Simulation summary

| formula | space group | system | theory | remark | net magnetic moment μ [μB per atom] | measured |
|---|---|---|---|---|---|---|
| TiCrN2 | P-3m1 | - | RPBE | - | 0.61 | - |
| rutile-type FeF2 | - | -1% isotropic strain within the (001) plane | WC | - | 0.00 | FeF2 (amorphous): saturation moment per atom = 1.3 μB (film, approximate; saturated at high field, below 21 K, magnetization) |
| FeSe | P63mc | - | RPBE | not the ground state | 1.82 | - |
| Ba5Fe4CO13 | Pm | - | r²SCAN | - | 0.00 | - |
| MnFePdNi9 | P4mm | - | GGA-PBE | - | 1.01 | - |
| ordered MnS0.5Se0.5 | R-3m | +1.5% isotropic strain within the (0001) plane | GGA-PBEsol | - | 0.00 | - |
| Mn2Fe3Ni7 | Fmmm | +0.5% isotropic strain within the (001) plane | GGA-PBEsol | - | 1.47 | - |
| Mn2CoNi | Pmmm | +0.75% isotropic strain within the (100) plane | WC | - | 0.14 | - |
| CsCl-type ZnGd | - | - | GGA-PBEsol | - | 3.76 | saturation moment per atom = 3.75 μB (printed per Gd atom) |
| Co3Cu2 | C2/m | +1.6% equibiaxial strain in (100), other strain components zero | AM05 | - | 0.96 | - |
| Sn2HfRuO6 | P4/mmm | - | WC | - | 0.09 | - |
| TaCo2 | Fd-3m | in the HfCo2 lattice | GGA-PBE | - | 0.29 | - |
| FeCo3 | Pmmm | - | LDA | - | 1.68 | - |
| Mn2AgAl | P4/mmm | FM spin arrangement | r²SCAN | - | 1.62 | - |
| BiFeTa2O8 | Cm | under uniaxial strain of -1% in the [010] direction | PBE+U | - | 0.42 | - |
| hcp Ni | - | P = 4.5 GPa | LDA | - | 0.60 | Ni (Fm-3m) at ambient pressure: saturation moment per atom = 0.606 μB (at absolute zero) |
| LaVSe2Te2 | P-6m2 | - | rVV10 | - | 0.33 | - |
| RuCo3Si4 | R3 | +2% isotropic strain within the (0001) plane | r²SCAN+rVV10 | - | 0.27 | - |
| RuIr2Co2 | I4/mmm | - | GGA-PBEsol | - | 0.63 | - |
| marcasite CrSb2 | - | in the NiSb2 lattice | vdW-DF-C09 | - | 0.89 | unstrained CrSb2 (I4/mcm): saturation moment per atom = 0.4 μB (saturation moment) |
| VCuI2H | P2/m | in the VCuI2F lattice | r²SCAN | - | 0.00 | - |
| La3Re2O10 | C2/m | - | LAK | - | 0.07 | - |
| O3-LiNiO2 | - | +2.4% isotropic strain within the (0001) plane | WC | - | 0.25 | - |
| Bi2RuFeO6 | R3 | - | GGA-PBEsol | - | 0.50 | - |